GGA-PBEsol run on hexagonal ZnTe in P6₃mc, -1.5% axial strain in the [112̄0] direction finished: calculated smallest direct gap = 1.215 eV [observed: ZnTe (P63mc): band gap = 2.3 eV (nanostructure, micro-photoluminescence of single nanowires at room temperature)]
HSE run on AuAsO4 in C2/c finished: calculated smallest direct gap = 3.758 eV
DD-RSH-CAM run on InAlSb2 in R3m finished: calculated smallest direct gap = 0.802 eV
r2SCANh run on InAl3Sb2As2 in Cm finished: calculated smallest direct gap = 0.804 eV
r2SCAN50+SOC run on Li7TaO6 in R3, +2.4% uniaxial strain along [0001] finished: calculated smallest direct gap = 9.683 eV
r²SCAN run on Tl₂O₂ClI in Pmm2, (001) plane strained biaxially by +3.6%, remaining dimensions unchanged (remark: doubtful: the gap is so narrow that the bands may be crossed or inverted) finished: calculated smallest direct gap = 0.283 eV
DD-r2SCANH run on AgTaO₃ in R3̄c finished: calculated smallest direct gap = 3.385 eV
HSE run on Cd6S3Se2Te in P31m finished: calculated smallest direct gap = 1.505 eV
HSE run on Ba₃SrNb₂O₉ in P3̄m1 finished: calculated smallest direct gap = 4.504 eV
HSE run on CdZnSeTe in Pmm2 finished: calculated smallest direct gap = 1.448 eV
HSE run on BeTe in P42/mnm finished: calculated smallest direct gap = 2.957 eV [observed: BeTe (F-43m): smallest direct gap = 4.1 eV (298 K)]
GGA-PBEsol run on ZnCd₃Te₄ in R3m finished: calculated smallest direct gap = 0.642 eV